Calculated properties

At the BEEF-vdW level, chalcopyrite ZnGeAs2 shows an elastic constant C33 of 87.5 GPa, an elastic constant C44 of 46.7 GPa and an elastic constant C66 of 45.4 GPa.

In experiments on GaF3 (R-3c), a = 5, c = 12.97 Å (VF3 type). According to OFR2, rhombohedral GaF3 has a lattice constant a of 4.898 Å and a lattice constant c of 13.138 Å.

As measured, AlScO3 (Pnma) has a shear modulus of 140 GPa (perovskite, isotropic aggregate value). According to vdW-DF-cx, AlScO3 perovskite has an isotropic shear modulus of 125 GPa, an isotropic Young's modulus of 316 GPa, an isotropic Poisson's ratio of 0.259, an elastic constant C11 of 443 GPa, an elastic constant C12 of 152 GPa and an elastic constant C13 of 137 GPa.

At the revPBE+D3 level, PdPb2 (I4/mcm) shows a formation energy of -0.18 eV per atom.

When BaGe2 (I41/amd) is measured, the volume is 27.93 Å³/atom (diffraction). At the r2SCANh level, ThSi2-type BaGe2 shows a volume of 28.2 Å³ per atom.

In the lab, SrMoO4 (I41/a) shows a volume of 14.55 Å³/atom (diffraction). According to r2SCAN, scheelite-type SrMoO4 (I41/a) has a volume of 14.6 Å³ per atom.

According to an optimally tuned hybrid with spin-orbit coupling, CrSrO4 (P2_1/c, No. 14) (geometry optimized with r2SCAN) has a calculated least direct gap of 5.12 eV.

Experimentally, Sr3Cu2Sc2O5S2 (I4/mmm) has a band gap of 3.3 eV (polycrystal, 295 K, diffuse reflectance). According to HSE06, Sr3Cu2Sc2O5S2 (I4/mmm) has a calculated least direct gap of 3.05 eV.

According to HSE06, SrO2H2 (Pnma, No. 62) has a volume of 11.9 Å³ per atom.

At the PET-OMat (a learned potential that was trained on PBE), at its own relaxed structure and not DFT's level, ErSi (Cmcm, No. 63) shows a formation energy of -0.82 eV per atom.

In the lab, Bi (R-3m) shows a longitudinal speed of sound of 2.18 km/s (polycrystal, 293 K), a transverse speed of sound of 1.1 km/s (293 K, isotropic solid) and a Debye temperature of 119 K (low-temperature value). At the PBEsol level, Bi-I shows a longitudinal speed of sound of 2.51 km/s, a transverse speed of sound of 1.33 km/s and a Debye temperature of 131 K.

According to r2SCAN0, V4Ag11KO16 (Pbca, No. 61) has a formation energy of -1.38 eV per atom.